Computed values

At the r2SCAN with HSE06 band edges level, a Ti_La center in hexagonal La2O3 (growth conditions most conducive to defect formation) shows a formation energy at the VBM for charge state +1 of -2.68 eV and a formation energy at the VBM for charge state 0 of 1.62 eV. At the DFT-r2SCAN level, the Mössbauer hyperfine parameters of 197Au in AuS5Y6 (space group C2/m, no. 12) shows a quadrupolar splitting for Au of 0.17 mm/s. At the DFT-r2SCAN level, Ge2PtZr6 (space group P-62m, no. 189) shows an electric field gradient V_zz at Pt of 40.5 ×10²¹ V/m² and an asymmetry parameter of the electric field gradient at Pt of 0.00. At the DFT-r2SCAN level, MgMn5O8 (space group I-4m2, no. 119) shows a Weiss temperature θ_W of -346 K. At the r2SCAN+SOC level, AgCo2Zr2 (space group P4/mbm, no. 127) shows an orbital magnetic moment of zirconium with spins along c of 0.004 μ_B and an orbital magnetic moment of zirconium with spins along the a axis of -0.002 μ_B. According to DFT-r2SCAN, Al2AuBaSi (space group I4mm, no. 107) has an electric field gradient V_zz at Au of -4.29 ×10²¹ V/m² and an asymmetry parameter of the electric field gradient at Au of 0.00. At the r2SCAN+rVV10 with HSE06 band edges level, a Cl_S center in Ba2SSe (space group R-3m, no. 166) (growth conditions most conducive to defect formation) (remark: further charges may be stable) shows a formation energy ΔE_f with the Fermi level at the center of the bandgap of -1.32 eV. According to HSE06+SOC, holes in Cu2GeS2Se2Zn (space group Fmm2, no. 42) has a highest power factor normalised by the relaxation time at 300 K with a Seebeck coefficient of magnitude no less than 100 microvolts per K of 5.5 ×10¹⁰ W/(m K² s). According to DFT-r2SCAN, the 197Au Mössbauer spectrum of Sr2AuGe (space group P21/m) has a quadrupolar splitting for Au of 4.82 mm/s, an electric field gradient V_zz at Au of 41.5 ×10²¹ V/m² and an asymmetry parameter of the electric field gradient at Au of 0.77. At the r2SCAN shifted to the HSE06 gap level, GeIrLi4O6 (space group C2, no. 5) shows a coefficient of direct absorption for 589 nm light of 27 per μm. At the r2SCAN+rVV10 level, Ga2HgI6Li2 (space group P-1, no. 2) shows an electric field gradient V_zz at Hg of -81.5 ×10²¹ V/m² and an asymmetry parameter of the electric field gradient at Hg of 0.08. According to r2SCAN+SOC, CuNi6V (space group P-6m2, no. 187) has a MCA constant of 0.14 MJ/m³ and a magnetic anisotropy ΔE of 0.012 meV per magnetic atom. According to r2SCAN with HSE06 band edges, K on Ba's site in BaSr3O4 (space group Cmmm) (in the growth that favours it most) has a formation energy at the VBM for charge state 0 of 0.72 eV. According to DFT-r2SCAN, FSeSr (space group Immm, no. 71) has a VLT (10 nm film) of 75 %. According to DFT-r2SCAN, HfSc2TiZr4 (space group P4/mmm, no. 123) has a mean spins by Hirshfeld partitioning (Ti) of 1.17 μB. At the DFT-r2SCAN level, IrLa7Pt4 (space group Cm, no. 8) shows an electric field gradient V_zz at Ir of -2.19 ×10²¹ V/m², an asymmetry parameter of the electric field gradient at Ir of 0.39, an Ir quadrupolar coupling constant C_Q (absolute value) of 43.2 MHz and a position of the highest-frequency peak in the iridium NQR spectrum of 22.1 MHz. At the r2SCAN with HSE06 band edges level, interstitial Hf in BaHfN2 (space group P4/nmm) (in the growth that favours it most) (remark: further charges may be stable) shows a formation energy at the VBM for charge state +3 of -1.57 eV and a formation energy at the VBM for charge state +2 of 0.66 eV. At the r2SCAN with HSE06's shift level, amorphous Sb43Ge22Te35 (remark: a learned potential made the glass; this method failed a lab check: Tauc gap, between like materials) shows a calculated optical gap E_opt from Tauc extrapolation of 0.288 eV. According to DFT-r2SCAN, AlFe3 (space group I4/mmm, no. 139) has a second-order elastic constant C66 of 30.6 GPa. According to r2SCAN+rVV10, AuBa2S5U (space group Cmc2_1, no. 36) has an average Bader volume of Ba of 25.8 Å^3, an average Bader volume of Au of 24.0 Å^3, an average Bader volume of U of 18.9 Å^3 and an average Bader volume of S of 27.5 Å^3. At the r2SCAN+rVV10 level, AuBa2Mg (space group R3m, no. 160) shows an average Bader volume of Ba of 47.9 Å^3, an average Bader volume of Mg of 19.3 Å^3 and an average Bader volume of Au of 50.1 Å^3. At the r2SCAN+U+rVV10 level, F2MnO (space group P-1, no. 2) shows an electric field gradient V_zz at Mn of 5.16 ×10²¹ V/m², an asymmetry parameter of the electric field gradient at Mn of 0.04, a Mn quadrupolar coupling constant C_Q (absolute value) of 41.2 MHz, a position of the highest-frequency peak in the manganese NQR spectrum of 12.3 MHz, an electric field gradient V_zz at O of 14.3 ×10²¹ V/m² and an asymmetry parameter of the electric field gradient at O of 0.04. At the DFT-HSE06 level, a V_In center in In2P4SnZn (space group I-42m, no. 121) shows an E(1+/3+) - E_VBM of 0.05 eV, an E_CBM - E(1+/3+) of 1.41 eV, an E(0/1+) - E_VBM of 1.16 eV and an E_CBM - E(0/1+) of 0.29 eV. At the HSE06+SOC level, holes in YInF6 (space group Fm-3m) shows a largest ratio of power factor to scattering time at 300 K of 31 ×10¹⁰ W/(m K² s), a largest ratio of power factor to scattering time at 600 K of 43 ×10¹⁰ W/(m K² s) and a largest ratio of power factor to scattering time at 900 K of 50 ×10¹⁰ W/(m K² s). At the r2SCAN+SOC level, Ca5MnO6 (space group C2/m, no. 12) shows an orbital magnetic moment of manganese with spins along [0.09 0 1] of 0.002 μ_B and an orbital magnetic moment of manganese with spins along [1 −0.02 0.17] of 0.002 μ_B. At the r2SCAN+rVV10 level, monolayer WSSe (S side down) on Pd(110) shows a vacuum level (VL) shift due to the added sheet of -0.703 eV. According to DFT-r2SCAN, cadmium selenide (000-1) with a TiFe2Ga overlayer has a γ_int of -0.23 J/m2. At the DFT-r2SCAN level, the 197Au Mössbauer spectrum of La2Pd4AuSb3 (space group P-4m2) shows a quadrupolar splitting for Au of 1.69 mm/s, an electric field gradient V_zz at Au of 16.0 ×10²¹ V/m² and an asymmetry parameter of the electric field gradient at Au of 0.00. As measured, CuS2Sb (Pnma) has a smallest direct gap of 1.45 eV (powder, diffuse reflectance). At the G₀W₀@r2SCAN, plus r2SCAN's shift by spin-orbit coupling level, chalcostibite CuS2Sb (using the r2SCAN-rVV10 relaxed structure) shows a calculated minimum vertical gap between the valence and conduction bands of 1.59 eV. At the DFT-r2SCAN level, BIr2MgRh (space group P4/mmm, no. 123) shows an electric field gradient V_zz at Ir of -21.9 ×10²¹ V/m², an asymmetry parameter of the electric field gradient at Ir of 0.43, an Ir quadrupolar coupling constant C_Q (absolute value) of 431 MHz and a position of the highest-frequency peak in the iridium NQR spectrum of 222 MHz. According to r2SCAN+SOC, FeRuZr2 (space group P4/mmm, no. 123) has an orbital magnetic moment of iron with spins along c of 0.025 μ_B and an orbital magnetic moment of iron with spins along the a axis of 0.027 μ_B. According to HSE06+SOC, holes in CuLaO2 (space group P6_3/mmc, no. 194) has a Seebeck coefficient (1e+18 cm⁻³ doping, 600 K) of 828 uV/K, a Seebeck coefficient (1e+19 cm⁻³ doping, 600 K) of 629 uV/K, a Seebeck coefficient (1e+20 cm⁻³ doping, 600 K) of 431 uV/K and a Seebeck coefficient (1e+21 cm⁻³ doping, 600 K) of 233 uV/K.